When C4H4Cl2HgN2O (space group P2_1/c, No. 14) is calculated with HSE06+D3, the calculated band-gap energy is 4.07 eV.

When LiAlW2O8 (space group P-3m1, No. 164) is calculated with DFT (PBEsol) (remark: doubtful), the effective mass of electrons is 2.95 m₀.

When Ta2Pd3Pt3 (space group Pmmm, No. 47) is calculated with r2SCAN meta-GGA, the DOS near EF (about ±0.2 eV) is 0.328 states/eV per atom.

We ran rVV10 on C4H6Cl10Sn4 (space group P-1) (remark: doubtful) and found that its mh* (harmonic average over directions) is 4.132 m₀.

We ran revTPSS on MnRh2Al4 (space group R-3m) (on the lattice of MnCo2Al4) and found that its DOS near EF (about ±0.2 eV) is 0.310 states/eV per atom, its spin polarization near the Fermi level is -13.89 % and its highest spin moment of any atom is 2.819 μ_B.

We ran rev-vdW-DF2 on 1T-tantalum disulfide (-0.75% uniaxial strain along [11-20]) and found that its atomic volume is 19.0 Å3/atom. As measured, unstrained TaS2 (Fmm2) has a volume of 35.06 Å³/atom (diffraction).

We ran HSE06 hybrid DFT on Ta2VSnSe8 (space group P3m1, No. 156) (-2% uniaxial strain along [11-20]) and found that its highest spin moment of any atom is 1.741 μ_B.

When KFeO3 (space group Pm-3m, No. 221) is calculated with LDA (VWN), the DOS near EF (about ±0.2 eV) is 0.385 states/eV per atom, the spin polarization near the Fermi level is -42.48 % and the highest spin moment of any atom is 2.480 μ_B.

When BaSr2Lu2O6 (space group I4/mmm, No. 139) is calculated with MACE-MPA-0+D3(BJ) (machine-learned potential) (remark: without LO-TO splitting), the top zone-centre optical mode is 621 cm^-1.

When HfSnS4 (space group C2/m) is calculated with HSE06+D3(BJ), the calculated band-gap energy is 0.91 eV.

When Tl2ZnF4 (space group I4/mmm, No. 139) is calculated with DFT (PBEsol), the C12 is 33.31 GPa, the C13 is 33.10 GPa, the C33 is 66.05 GPa, the C44 is 0.87 GPa and the ν (Hill average) is 0.424.

We ran BEEF-vdW on BaSr4La (space group Amm2, No. 38) and found that its calculated band-gap energy is 0.00 eV.

When TiCo6Ge6 (space group P6/mmm, No. 191) is calculated with vdW-DF, the atomic volume is 13.9 Å3/atom.

When Na2MnF6 (space group P-31m, No. 162) (spins ferromagnetic) is calculated with G0W0+BSE, the binding energy of the lowest zero-momentum exciton is 5.165 eV and the lowest bright exciton energy is 5.219 eV.

We ran r²SCAN+D3(BJ) on C2H6N10S2 (space group P-1) (+0.5% biaxial strain in the (001) plane) and found that its atomic volume is 10.5 Å3/atom.

When CsBe4P3 (space group P4/mmm, No. 123) is calculated with DFT (PBEsol), the C13 is 25.63 GPa, the C33 is 90.44 GPa, the C44 is 40.40 GPa, the ν (Hill average) is 0.189, the polycrystalline P-wave velocity is 5.936 km/s and the transverse sound velocity vt of the polycrystalline aggregate is 3.676 km/s.

We ran DFT (PBEsol) on Ca6Al2O (space group Fm-3m, No. 225) and found that its heat of formation is -0.75 eV per atom.

When In2Al4As3Bi3 (space group P3m1, No. 156) is calculated with DFT (PBEsol), the heat of formation is -0.06 eV per atom.

We ran HLE16 on HgBe2Zn2STe4 (space group P1, No. 1) and found that its mh* (harmonic average over directions) is 0.466 m₀.

When Cu2Sb-type MnAlGe (space group P4/nmm) is calculated with HSE06 hybrid DFT, the magnetic moment per atom is 1.04 μB/atom. When it is measured, the saturation moment per atom is 0.567 μB (Cu2Sb type).

We ran r²SCAN+D3(BJ) on HfZr2STe5 (space group Cm, No. 8) and found that its DOS near EF (about ±0.2 eV) is 0.175 states/eV per atom.

When sulfur (space group C2/c, No. 15) (+0.75% biaxial strain in the (100) plane) is calculated with r²SCAN+D3(BJ), the effective mass of electrons is 0.81 m₀.

We ran SevenNet-l3i5 (machine-learned potential) on ZnHfO3 (space group R-3, No. 148) (at 6 GPa) and found that its atomic volume is 11.5 Å3/atom.

When Mn2Ta5 (space group I4/mmm, No. 139) is calculated with r2SCAN meta-GGA, the atomic volume is 17.0 Å3/atom.

We ran MACE-MPA-0 (machine-learned potential) on Nb2W5 (space group R-3m, No. 166) (+2% biaxial strain in the (11-20) plane) and found that its ΔE vs. the undeformed cell is 18.14 meV per atom and its average in-plane stress (tensile positive) is 8.372 GPa.

We ran r2SCAN meta-GGA on Y4In3GaO12 (space group P-1, No. 2) and found that its atomic volume is 12.5 Å3/atom.

When PtIn2 (space group I4/mcm, No. 140) is calculated with DFT (PBEsol), the atomic volume is 20.1 Å3/atom. Measurements on PtIn2 (Fm-3m) find a volume of 21.48 Å³/atom (diffraction).

When Pb2ZnSTe2 (space group I4/mmm, No. 139) (at 4.5 GPa) is calculated with HSE06 hybrid DFT (remark: doubtful), the calculated minimum vertical band gap is 1.565 eV.

We ran DFT (PBEsol) on Mn3CoMoGe3 (space group P6322) and found that its magnetic moment per atom is 1.30 μB/atom.

We ran HSE06+D3 on Sc2Si4O11 (space group P-1) and found that its volumetric mass density is 2.542 g/cm³, its mean nearest-neighbour distance is 1.662 Å, its a-axis lattice constant is 5.288 Å, its cell parameter along the b axis is 5.289 Å, its lattice constant c is 10.01 Å and its average Sc-site bond length (5 nearest neighbors) is 2.005 Å.

When PtCu (space group C2, No. 5) is calculated with PET-OMat-S (machine-learned potential), the atomic volume is 13.9 Å3/atom.

When Hf4CAs (space group I4_1md, No. 109) is calculated with r²SCAN+rVV10, the heat of formation is -0.60 eV per atom.